Simulation summary

Q: What does HSE06 give for intermetallic Y5Ru4Ni (101) (P4/mmm) (13.2 Å film)?
A: The near-Fermi-level density of states (DOS, window half-width ≈ 0.2 eV) is 0.390 states/eV per atom.

Q: What does r2SCAN give for antimony substituting for tellurium (site 3 of 7) in cadmium mercury zinc telluride (CdHg4Zn2Te7) (Imm2) (1 in 14)?
A: The substitution energy is 1.3 eV.

Q: What does PBEsol give for Hf4Cu4Ge2Si2Bi3Sb (Fmm2)?
A: The volume is 19 Å³ per atom.

Task: estimate the PBEsol result for pyrochlore Lu2Ge2O7 (Fd-3m).
Answer: enthalpy of formation -2.7 eV atom⁻¹

Q: What does r2SCAN+SOC give for the (101) facet of zirconium aluminum arsenide (Zr4AlAs) (P4/mcc) (4.2 Å film)?
A: The workfunction is 3.7 eV.

Q: What does r2SCAN give for intermetallic MgIn6Sn2 (P-3m1)?
A: The enthalpy of formation is 0.0 eV atom⁻¹.

Q: What does rMS-RPBEl give for intermetallic Mn2FeSn (F-43m)?
A: The net magnetization is 2.2 μB/atom.
Experiment gives Mn2FeSn (alloy, P63/mmc) a saturation moment per atom of 1.045 μB (5 K, neutron powder diffraction).

Q: What does r2SCAN give for the (100) facet of barium magnesium phosphide (Ba2MgP2) (Cmc21) (8.9 Å film)?
A: The E_vac − E_VBM is 3.2 eV.

Task: estimate the r2SCAN result for intermetallic Ru2Rh2Co3 (R3m).
Answer: net magnetization 1.0 μB/atom

Task: estimate the PBEsol result for Zr3NbC2N2 (R-3m).
Answer: volume 12 Å³ per atom

Q: What does AM05 give for cobalt substituting for ruthenium in rutile RuO2 (25% Co)?
A: The near-Fermi-level density of states (DOS, window half-width ≈ 0.4 eV) is 0.600 states/eV per atom.

Task: estimate the mBJ result for Cu2CdGeSe2S2 (Fmm2).
Answer: m_e* 0.18 m_0